Simulation summary

Formula & Space group & Case & Theory & Remark & Result & experiment \\
\hline
BaPtBiO₆ & P312 & - & r²SCAN & - & atomic volume 16 Å³ per atom & - \\
Co₂NiSn & P4/mmm & lattice fixed to that of Co₂NiGa & PBEsol & - & D(E) averaged from about 0.2 eV below to about 0.2 eV above E_F 1.180 states/eV per atom; average v_F 1.831 10⁵ m/s; spin polarization ratio near the Fermi energy -62.47 %; largest single-site spin moment (m_max) 0.903 μ_B & - \\
Li₂CdSiS₂Se₂ & Pc & - & LDA & - & effective mass of electrons 0.21 m₀ & - \\
HfNF & R-3m & - & HSE06 & doubtful: two programs disagree under PBEsol & density 10.12 g cm⁻³ & - \\
U₂Zr & P6/mmm & - & LDA+SOC & - & formation enthalpy 0.1 eV atom⁻¹ & - \\
ZrW₂VC₄ & C2/m & - & RPA@r2SCAN & doubtful: the cells may differ in a second way, such as a distortion that only some of them made, so their differences needn't come from the stated change & formation enthalpy -0.3 eV atom⁻¹ & - \\
calcium astatide & P-3m1 & - & rev-vdW-DF2 & - & VRH shear modulus G 7.34 GPa; VRH Young's modulus 18.55 GPa; elastic stiffness coefficient c11 28.65 GPa; elastic stiffness coefficient c12 7.91 GPa; elastic stiffness coefficient c13 7.07 GPa & - \\
half-Heusler ZrIrAs & - & - & r²SCAN & - & a-axis length 6.124 Å; density 10.37 g cm⁻³; mean nearest-neighbor separation 2.652 Å & - \\
CaPb₂Ti₃O₉ & Cmmm & at 4.5 GPa & PBEsol & doubtful & effective mass of electrons 0.61 m₀ & - \\
CaZnCdTeO6 & R3 & - & HSE06 & - & formation enthalpy -1.6 eV atom⁻¹ & - \\
PdSn & Pnma & +1.6% uniaxial strain along [010], other dimensions held & SOGGA & - & D(E) averaged from about 0.2 eV below to about 0.2 eV above E_F 0.259 states/eV per atom & - \\
MgCr₂TaO₆ & R3 & - & HSE06 & - & largest single-site spin moment (m_max) 2.812 μ_B & - \\
Ni2In-type SrF2 & P63/mmc & - & mBJ & - & calculated smallest direct gap 8.597 eV & - \\
beta-V2O5 & P21/m & - & B3PW91 & - & calculated VBM–CBM gap 3.1 eV & V2O5 (phase not stated): optical gap = 2.2 eV (undoped) \\
La2FeGaC & P4/mmm & - & PBEsol & - & atomic volume 20 Å³ per atom & - \\
TaMo₇ & Immm & - & N12 & - & D(E) averaged from about 0.2 eV below to about 0.2 eV above E_F 0.556 states/eV per atom & - \\
CrAg₃Te₄ & P-43m & - & PBEsol+DMFT & - & largest paramagnetic-state d-shell local moment at long times 1.939 μ_B; maximum equal-time d-shell moment 2.712 μ_B; quasiparticle mass enhancement 2.979 & - \\
RuPt₃Al₄ & P4/mmm & - & PBEsol+DMFT & - & largest paramagnetic-state d-shell local moment at long times 0.049 μ_B; maximum equal-time d-shell moment 1.357 μ_B; quasiparticle mass enhancement 1.035 & - \\
KTaSe₂ & P6₃/mmc & - & SG4 & - & ε_s 13 & - \\
normal spinel magnesium aluminium oxide & - & (110)-plane biaxial strain: -0.5% & HSE06 & - & calculated VBM–CBM gap 7.2 eV & - \\
AgF₂H & R-3m & - & HSE06 & - & calculated VBM–CBM gap 3.6 eV & - \\
C₁₄H₁₀B₂Cl₄O₄ & P-1 & - & HSE06+D3(BJ) & - & effective mass of electrons 3.53 m₀ & - \\
Xe & Fm-3m & - & HSE06+D3 & - & density 3.030 g cm⁻³; mean nearest-neighbor separation 4.669 Å; a-axis length 6.603 Å; min. NN distance for Xe 4.669 Å & a = 6.24 Å (fcc, 88 K); Xe (fcc, Fm-3m): density = 3.66 g/cm³ (88 K) \\
CrB-type yttrium monosilicide & - & - & PBEsol & - & density 4.613 g cm⁻³; mean nearest-neighbor separation 2.701 Å; a-axis length 4.234 Å; b 10.47 Å; cell length c 3.800 Å; avg. NN distance at the Si site (9 neighbors) 2.869 Å & density = 4.515 g/cm³ (X-ray), a = 4.251, b = 10.526, c = 3.826 Å (on the paper's own axes) \\
Ge6S3Se2Te & Cm & -2.4% biaxial strain in the (001) plane & r²SCAN & - & calculated VBM–CBM gap 0.0 eV & - \\
neon & Im-3m & - & LDA & - & calculated smallest direct gap 11.92 eV & Ne (solid, Fm-3m): band gap = 21.3 eV \\
BaAl₂Ti₂O₈ & P-3 & - & r²SCAN & - & Debye temperature Θ_D from the average sound velocity 394.0 K & - \\
hexagonal zinc telluride & P6₃mc & ε_[11-20] = -1%, uniaxial & HSE12s & - & calculated VBM–CBM gap 2.3 eV & ZnTe (P63mc): band gap = 2.3 eV (nanostructure, micro-photoluminescence of single nanowires at room temperature) \\
Co₃Ge₂Te₂ & R-3m & - & MACE-MPA-0 (machine-learned potential) & doubtful: it relaxed to a cell whose proportions differ from the given one's by over 8%; without LO-TO splitting & highest phonon wavenumber at q = 0 (without LO–TO splitting) 287 cm-1 & - \\
NbPt & P4/nmm & - & r²SCAN & - & K_0 226 GPa & - \\
CdZnTe₂ & P3m1 & - & LDA & - & atomic volume 31 Å³ per atom & - \\
CuGa₃As₂Se₂ & P-4m2 & - & MACE-MPA-0 (machine-learned potential) & - & K_0 60 GPa & - \\